Simulation summary

Ca1 Cl6 Ge1 Na2 (R3, rhombohedral) by PBEsol -> ΔH_f -1.72 eV/atom
Au2Bi2O2SSe (P4mm), on the lattice of Ag2Bi2O2SSe by r2SCAN+D3(BJ) -> average distance from each atom to its closest neighbor 2.534 Å, mean distance between the gold site and the 8 closest atoms 2.777 Å
A15 V3Ir (Pm-3n), +3.6% biaxial strain in the (111) plane, other dimensions held by PET-OMAD-S (machine-learned potential) -> lowest Γ-point phonon frequency excluding acoustic modes (imaginary reported as negative) 120.8 cm-1
Nb3Sb (Pm-3n) by PET-OMAD-S (machine-learned potential) -> atomic volume 18.0 Å3/atom; vs experiment: volume 18.24 Å³/atom (diffraction)
Ag2 Al1 In5 (I4/mmm, tetragonal) by PBEsol -> DOS within ~0.2 eV of E_F 0.457 states/eV per atom, elastic stiffness constant C11 60.46 GPa, elastic stiffness constant C12 60.19 GPa, elastic stiffness constant C13 51.45 GPa, elastic stiffness constant C33 75.51 GPa, elastic stiffness constant C44 2.62 GPa
Cl4 Mg1 Na2 (Cmmm, orthorhombic) by r2SCAN -> mean high-frequency relative permittivity 2.390, polarization-averaged long-wavelength refractive index 1.546; vs experiment: Cl4 Mg1 Na2 (Pbam): refractive index 1.6 (at 589 nm, greatest principal value)
Al6 Cu1 Ru1 (Fm-3m, cubic) by PBEsol -> polycrystalline longitudinal sound velocity 5.928 km/s, polycrystalline shear wave velocity 2.475 km/s, θ_D from the mean sound velocity 343.6 K
Al2 B1 Ga1 P4 (P3m1, trigonal) by PBEsol (remark: without LO-TO splitting) -> highest optical phonon frequency at Γ 692 cm-1
Ca1 O6 Sn2 Sr1 (Imm2, orthorhombic) by PBEsol -> conduction-band effective mass 0.36 m₀
Au1 In1 Zr4 (P2/m, monoclinic) by HSE06 -> atomic volume 21.6 Å3/atom
LiSc2NbO6 (R3), +4.5% biaxial strain in the (0001) plane, other dimensions held by MACE-MPA-0 (machine-learned potential) (remark: without LO-TO splitting) -> highest optical phonon frequency at Γ 671 cm-1
B4 Co6 Fe1 Mn1 (Amm2, orthorhombic) by MACE-MPA-0 (machine-learned potential) -> bulk modulus B 207 GPa
Ge2 Ni2 Pd1 Pt1 (P4mm, tetragonal) by PBEsol -> theoretical band gap 0.00 eV
O1 Ti4 (Pm-3m, cubic) by WC -> DOS within ~0.2 eV of E_F 0.800 states/eV per atom
F6 K3 Zn1 (P-1, triclinic), -1.5% biaxial strain in the (001) plane by r2SCAN (remark: without LO-TO splitting) -> highest optical phonon frequency at Γ 460 cm-1
hcp Pd (P63/mmc) by vdW-DF3-opt1 (remark: without LO-TO splitting) -> highest optical phonon frequency at Γ 223 cm-1
LaTaO4 (Cmc21), +1.5% biaxial strain in the (100) plane by r2SCAN -> energy relative to the unstrained structure 4.157 meV per atom, mean in-plane stress σ_∥ (positive = tensile) 3.175 GPa
Hg1 S4 Te2 Zn5 (R3, rhombohedral) by GLLB-SC -> m_h* (harmonic average over directions) 0.329 m₀
half-Heusler YPdSb, -2.4% biaxial strain in the (001) plane by PBEsol on HSE06 bands + spin-orbit coupling -> 300 K electron mobility averaged over x, y and z 138.8 cm²/Vs, electron mobility at room temperature averaged over directions in the strained plane 116.2 cm²/Vs, out-of-plane component of the electron mobility μ_n under in-plane strain (300 K) 184.0 cm²/Vs, hole mobility at room temperature averaged over x, y and z 1867 cm²/Vs, μ_h (strain-plane average, 300 K) 1831 cm²/Vs, hole mobility μ_h normal to the plane of strain at room temperature 1940 cm²/Vs
Cl3 Cs2 Tl1 (Immm, orthorhombic), +0.75% biaxial strain in the (001) plane by SCAN+rVV10 -> energy relative to the unstrained structure 0.264 meV per atom, mean in-plane stress σ_∥ (positive = tensile) 0.202 GPa
BaPd2Si (R-3m) by r2SCAN+rVV10 -> atomic volume 22.3 Å3/atom
Ga2 P1 Sb1 (P-4m2, tetragonal) by GW (G₀W₀@r2SCAN) -> theoretical band gap 0.90 eV
SrGaAlTe4 (P4/nbm), on the lattice of BaGaAlTe4 by HSE06 -> theoretical lowest direct band-gap energy E_dir 1.724 eV
Ag2 Ca1 Ge1 S4 (I222, orthorhombic), -0.75% uniaxial strain along [100] by AM05 -> atomic volume 21.4 Å3/atom